Calculated properties

When the (211) surface of Ni2TaGa (Fm-3m) (no spin) is calculated with r2SCAN+rVV10, the work function Φ is 4.5 eV.
When GdAg₂ (I4/mmm, tetragonal) is calculated with r²SCAN, the V/N is 22 Å³/atom. Measurements on it find a volume of 21.84 Å³/atom (diffraction).
We ran r2SCAN+rVV10 on La2O2Te (I4/mmm) (face: (0 0 1)) and found that its Wulff-averaged surface energy is 0.90 J/m², its degree of flatness of the equilibrium particle shape is 1.32, its degree of elongation of the equilibrium particle shape is 1, its particle sphericity from the Wulff construction is 0.91, its formation energy E_f of 5 nm NPs is -3.177 eV per atom and its contribution of {001} to the surface area of the equilibrium crystal shape (ECS) is 6 %.
We ran GGA-PBEsol on O in an interstitial position in Pd₆Ag₃Te (P2₁/m, monoclinic) and found that its binding energy for single-O insertion is -0.49 eV, its volume occupied by a single inserted O atom is 11.5 Å^3 and its ΔM_tot of the cell on adding one O atom is 0.00 Bohr magnetons.
We ran HSE06 on γ-copper molybdate and found that its computed energy band gap is 3.5 eV.
We ran r2SCAN+D4 on PSe (Pbcn) and found that its shear modulus is 10 GPa and its E-modulus is 25 GPa.
We ran r²SCAN on Ta₄GaC₂ (Cmcm, orthorhombic) and found that its shear modulus is 113 GPa and its E-modulus is 294 GPa.
When a (112̄0) slab of Sc₃Cu₂Ga (P3̄m1, trigonal) is calculated with r²SCAN (remark: on (11−20), O next to Sc, H to Cu and Sc), the activation barrier E_a for H₂O(ads) dissociation calculated with the r2SCAN functional is 0.03 eV, the r²SCAN co-adsorption energy of adjacent H₂O fragments is -3.57 eV and the E_TS for H₂O dissociation in r2SCAN is -1.125 eV.
When CaWN₃ (C2/m, monoclinic) is calculated with r²SCAN, the computed energy band gap is 0.8 eV.
We ran r²SCAN on Pd5GaAl2 (Cmmm) and found that its shear modulus is 62 GPa and its E-modulus is 165 GPa.
When Heusler Co₂MnGa is calculated with r²SCAN, the V/N is 11 Å³/atom.
We ran G0W0 from r2SCAN, with the vacuum from r2SCAN on a (100) slab of calcium selenite (P2₁/c, monoclinic) and found that its EA (G0W0, most stable surface) is 0.57 eV and its G0W0 ionization potential of the most stable surface is 7.64 eV.
We ran r²SCAN on Ti₅Fe₃ (P4/mmm, tetragonal) and found that its calculated density is 6.16 g/cm³, its energy above the lowest-energy combination of other phases is 47 meV atom⁻¹, its atomization energy per atom is 4.80 eV per atom and its DOS at the Fermi level is 0.72 per eV per atom.
When a (010) slab of Rb₂SbBr₅ (Pnma, orthorhombic) is calculated with r2SCAN+rVV10 (remark: perhaps lowered by a distortion), the surface energy per unit area is 0.2 J/m².
We ran r²SCAN on the (130) surface of CaNi3Al2 (Cmmm) (no spin) and found that its surface energy per unit area is 1.5 J/m².
We ran r2SCAN+rVV10 on InSiTe₃ (P6₃/mcm, hexagonal) and found that its V/N is 35 Å³/atom.
When Ag2CuPSe4 (I-42m) is calculated with r2SCAN+rVV10, the formation energy is -0.1 eV per atom.
When ThGe (Pnma) is calculated with r²SCAN, the calculated density is 9.77 g/cm³, the energy above the lowest-energy combination of other phases is 105 meV atom⁻¹, the atomization energy per atom is 5.71 eV per atom and the DOS at the Fermi level is 0.38 per eV per atom. As measured, ThGe (Fm-3m) has a density of 9.17 g/cm³ (theoretical).
We ran the study of a defect (r2SCAN, against HSE06's band edges) on O in an interstitial position in CdZn₃S₄ (P4̄3m, cubic) and found that its defect formation energy E_f (E_F at midgap, most favorable chemical potentials) is 1.96 eV and its ΔE_f of the interstitial (E_F at mid-gap, μ of the pure element) is 0.06 eV.
When chalcopyrite BeSnAs₂ (I4̄2d, tetragonal) is calculated with r2SCAN+rVV10, the bulk modulus is 70 GPa.
When P on S's site in anorpiment (As2S3) (P-1) is calculated with r2SCAN+rVV10, against HSE06's band edges, the depth of the defect's deepest level from the nearer band edge is 1.28 eV, the donor level below the CBM is 1.84 eV, the acceptor level position above E_v is 1.35 eV, the classical carrier capture barrier ΔE_b is 0.82 eV and the peak position of the acceptor luminescence band is 1.03 eV.
When the (100) surface of Ti3Ta2MoB4 (Amm2) is calculated with r²SCAN (remark: on the TiTa2Mo side of (100), with the saddle 1.00 eV below the gas), the dissociative adsorption barrier of gas-phase H₂O (r2SCAN) is 0.00 eV.
When Hf₂Ga₂Al (Fdd2, orthorhombic) is calculated with r²SCAN, the formation energy is -0.6 eV per atom.
We ran r2SCAN+rVV10 on Sb₄As₂Se₃ (P3̄m1, trigonal) (elements: metals) and found that its minimum site-exchange energy of two unlike atoms is 0.11 eV.